{"compound": "L21 InAu₂Ti", "method": "r²SCAN", "remark": "doubtful: the average over energy may be far from the value at the Fermi level itself, and can even change the other way", "DOS within ~0.2 eV of E_F [states/eV per atom]": 0.512}
{"compound": "Al₃Ga₂As₃Sb₂", "space_group": "Imm2", "method": "r2SCAN+SOC", "remark": "doubtful: it includes the strain energy of another functional's geometry", "enthalpy of formation [eV per atom]": -0.40}
{"compound": "ZrGe", "space_group": "Fm-3m", "method": "DFT-LDA", "DOS within ~0.2 eV of E_F [states/eV per atom]": 0.246, "average electron speed at the Fermi level [10⁵ m/s]": 4.759}
{"compound": "Ti₂Si", "space_group": "P6₃/mmc", "method": "r²SCAN", "mass density [g/cc]": 4.580, "nearest-neighbor distance averaged over all atoms [Å]": 2.586, "lattice parameter a [Å]": 4.422, "cell parameter along the c axis [Å]": 5.301, "mean bond length between the Si site and its 11 nearest neighbours [Å]": 2.747}
{"compound": "Al₂SrS₄", "space_group": "I422", "system": "under biaxial strain of +0.8% in the (110) plane", "method": "DSH", "calculated minimum direct band gap [eV]": 5.920}
{"compound": "MoMgSe₄", "space_group": "C2/c", "system": "under biaxial strain of +3% in the (010) plane", "method": "r2SCAN+rVV10", "distance from Mo to its farthest first-shell neighbor [Å]": 2.800, "perpendicular strain ε_⊥ along the (010) normal [%]": -3.100}
{"compound": "AlGaInSb₃", "space_group": "Cc", "method": "HSE", "volume per atom [Å3/atom]": 31.0}
{"compound": "Pt₂Te₂ClF₃", "space_group": "P1", "method": "GAM", "remark": "doubtful", "electron effective mass m* [m_e]": 0.63}
{"compound": "Ga3BiSeTe5", "space_group": "Cm", "method": "rVV10", "remark": "without LO-TO splitting", "ω_max(Γ) [cm-1]": 214}
{"compound": "Ti₂As", "space_group": "I4/mmm", "method": "GGA-PBEsol", "softest optical mode frequency at q = 0 (negative if unstable) [cm-1]": 124.9}
{"compound": "SiGe", "space_group": "P4₃22", "system": "uniaxially strained by +2.4% along [001]", "method": "GGA-PBEsol", "volume per atom [Å3/atom]": 21.5}
{"compound": "HfIrSn", "space_group": "F-43m", "method": "DFT-LDA", "B_0 [GPa]": 179}
{"compound": "Tl₂Ba₂O₅", "space_group": "Ima2", "system": "under biaxial strain of +2.4% in the (001) plane", "experiment": "unstrained Tl2Ba2O5 (Pnma): volume 18.17 Å³/atom (diffraction)", "method": "GGA-PBEsol", "volume per atom [Å3/atom]": 18.4}
{"compound": "Mn₃TaGe₂C₂", "space_group": "P3m1", "method": "GGA-PBEsol", "net spin moment [Bohr magnetons per atom]": 0.58}
{"compound": "Al₃GaN₂P₂", "space_group": "P3m1", "system": "under biaxial strain of +3% in the (0001) plane", "method": "WC", "volume per atom [Å3/atom]": 16.0}
{"compound": "AlWS₃O", "space_group": "P-1", "method": "HSE", "enthalpy of formation [eV per atom]": -0.85}
{"compound": "AlMn₂Si", "space_group": "P4/mmm", "method": "GGA-PBEsol", "DOS within ~0.2 eV of E_F [states/eV per atom]": 0.956, "average electron speed at the Fermi level [10⁵ m/s]": 2.682, "degree of spin polarisation around E_F [%]": -75.47, "Hill-averaged shear modulus G_H [GPa]": 78.67, "Young's modulus E in the Hill approximation [GPa]": 208.3, "elastic tensor component C11 [GPa]": 252.6}
{"compound": "Ga2InSb2", "space_group": "P-3m1", "method": "r2SCAN+SOC", "enthalpy of formation [eV per atom]": 0.00}
{"compound": "Ta₂BaO₆", "space_group": "P4/mmm", "experiment": "Ta2BaO6 (phase not stated): static permittivity 22 (film, sputtered)", "method": "GGA-PBEsol", "static ε_r": 102.1}
{"compound": "B₂AsSb", "space_group": "R3m", "method": "TM", "volume per atom [Å3/atom]": 15.6}
{"compound": "Ti₂Nb₂C₃", "space_group": "R3m", "method": "HSE", "remark": "doubtful: it includes the strain energy of another functional's geometry", "enthalpy of formation [eV per atom]": -0.78}
{"compound": "LaGaSe2", "space_group": "P21", "system": "+3% biaxial strain in the (001) plane", "method": "GGA-PBEsol", "remark": "without LO-TO splitting", "ω_max(Γ) [cm-1]": 211}
{"compound": "PbCu₂Te₃", "space_group": "Imm2", "method": "r²SCAN", "mass density [g/cc]": 6.663, "nearest-neighbor distance averaged over all atoms [Å]": 2.627, "lattice parameter a [Å]": 4.358, "cell length b [Å]": 13.28, "cell parameter along the c axis [Å]": 6.175, "mean bond length between the Pb site and its 4 nearest neighbours [Å]": 2.971}
{"compound": "CaZr2Ag2", "space_group": "I4/mmm", "system": "on the lattice of CaZr2Pt2", "method": "WC", "calculated band gap [eV]": 0.00}